DFT results

2H-carborundum (P63mc) / GGA-PBEsol / elastic constant C33 542.7 GPa / elastic constant C44 148.6 GPa / Poisson's ratio (Hill) 0.178 / estimated Vickers hardness (empirical correlation) 27.61 GPa / speed of sound (longitudinal, polycrystalline) 12.08 km/s / polycrystalline transverse sound velocity 7.561 km/s; vs experiment: SiC (alpha, P63mc): Knoop hardness = 2480 kgf/mm², or 24.32 GPa (abrasive grade, about 98% SiC); SiC (phase not stated): longitudinal speed of sound = 11.94 km/s (ceramic, sintered, 3.16 g/cm3), transverse speed of sound = 7.3 km/s; SiC (α, P63mc): Poisson's ratio = 0.14 (ceramic, sintered)
CaZnGe (P63/mmc) / r²SCAN / elastic constant C33 67.78 GPa / elastic constant C44 38.20 GPa / Poisson's ratio (Hill) 0.182 / speed of sound (longitudinal, polycrystalline) 5.069 km/s / polycrystalline transverse sound velocity 3.159 km/s / Debye temperature from elastic constants 372.0 K
Co2 Ir1 Mo4 Rh1 (P4/mmm) / HSEsol / elastic constant C33 566.7 GPa / elastic constant C44 193.7 GPa / Poisson's ratio (Hill) 0.283 / speed of sound (longitudinal, polycrystalline) 6.577 km/s / polycrystalline transverse sound velocity 3.616 km/s / Debye temperature from elastic constants 507.7 K
KCdBiBr6 (P312) / HSE / elastic constant C33 11.05 GPa / elastic constant C44 4.54 GPa / Poisson's ratio (Hill) 0.322 / speed of sound (longitudinal, polycrystalline) 2.130 km/s / polycrystalline transverse sound velocity 1.092 km/s / Debye temperature from elastic constants 108.7 K
La3 Pd8 Pt1 (R-3m) / r²SCAN / elastic constant C33 196.8 GPa / elastic constant C44 29.60 GPa / Poisson's ratio (Hill) 0.369 / speed of sound (longitudinal, polycrystalline) 4.121 km/s / polycrystalline transverse sound velocity 1.879 km/s / Debye temperature from elastic constants 235.4 K
211 MAX phase Nb2AlC / r²SCAN / elastic constant C33 309.6 GPa / elastic constant C44 146.0 GPa / Poisson's ratio (Hill) 0.233 / speed of sound (longitudinal, polycrystalline) 7.286 km/s / polycrystalline transverse sound velocity 4.299 km/s / Debye temperature from elastic constants 580.8 K; vs experiment: Poisson's ratio = 0.21 (polycrystal, ultrasonic speeds of sound), longitudinal speed of sound = 7.12 km/s (by ultrasonic pulse echo, on a polycrystal), transverse speed of sound = 4.306 km/s (polycrystal, ultrasonic speeds of sound), Debye temperature = 540 K (211 MAX phase, calorimetric)
MgCdSe2 (R3m) / r²SCAN / elastic constant C33 83.37 GPa / elastic constant C44 14.28 GPa / Poisson's ratio (Hill) 0.354 / speed of sound (longitudinal, polycrystalline) 4.051 km/s / polycrystalline transverse sound velocity 1.923 km/s / Debye temperature from elastic constants 213.3 K
Mn1 Ni3 (P63/mmc) / GGA-PBEsol / elastic constant C33 388.5 GPa / elastic constant C44 77.77 GPa / Poisson's ratio (Hill) 0.289 / speed of sound (longitudinal, polycrystalline) 6.028 km/s / polycrystalline transverse sound velocity 3.283 km/s / Debye temperature from elastic constants 494.1 K
Na1 P1 Rb2 (P63/mmc) / GGA-PBEsol / elastic constant C33 19.02 GPa / elastic constant C44 10.32 GPa / Poisson's ratio (Hill) 0.252 / speed of sound (longitudinal, polycrystalline) 3.165 km/s / polycrystalline transverse sound velocity 1.823 km/s / Debye temperature from elastic constants 187.8 K
Cd2 Mg2 Se1 Te3 (P3m1) / GGA-PBEsol / elastic constant C33 63.95 GPa / elastic constant C44 10.65 GPa / Poisson's ratio (Hill) 0.357 / speed of sound (longitudinal, polycrystalline) 3.471 km/s / polycrystalline transverse sound velocity 1.637 km/s / Debye temperature from elastic constants 172.7 K
C3 Ga4 (R-3m), on the lattice of Al4C3 / r²SCAN / elastic constant C33 417.8 GPa / elastic constant C44 111.3 GPa / Poisson's ratio (Hill) 0.256 / speed of sound (longitudinal, polycrystalline) 7.615 km/s / polycrystalline transverse sound velocity 4.360 km/s / Debye temperature from elastic constants 640.2 K
beta-cristobalite-type germanium oxide (I-42d) / GGA-PBEsol / elastic constant C33 46.93 GPa / elastic constant C44 16.71 GPa / Poisson's ratio (Hill) 0.236 / speed of sound (longitudinal, polycrystalline) 3.700 km/s / polycrystalline transverse sound velocity 2.175 km/s / Debye temperature from elastic constants 284.1 K; vs experiment: GeO2 (amorphous): longitudinal speed of sound = 3.61 km/s (290 K), Debye temperature = 307 K (from elastic constants, sound velocities); GeO2 (amorphous, vitreous): Poisson's ratio = 0.197 (298 K); GeO2 (rutile, P42/mnm): transverse speed of sound = 4.9 km/s (298 K)